Calculated properties

crystal	space group	method	remark	result	observed
tetragonal Sr2TaPt4Si3	P-4m2	PBEsol	-	formation energy -0.82 eV/atom	-
rhombohedral Ga3AlBP5	R3m	PET-OMat-S (machine-learned potential)	without LO-TO splitting	highest zone-center phonon frequency 694 cm-1	-
orthorhombic Ti2MoAl3	Cmmm	r2SCAN	-	formation energy -0.39 eV/atom	-
orthorhombic C4H10N2O4	Pccn	PET-MAD-S 1.6+D3(BJ) (machine-learned potential)	-	volume 8.4 Å³/atom	volume 8.60 Å³/atom (293 K, diffraction)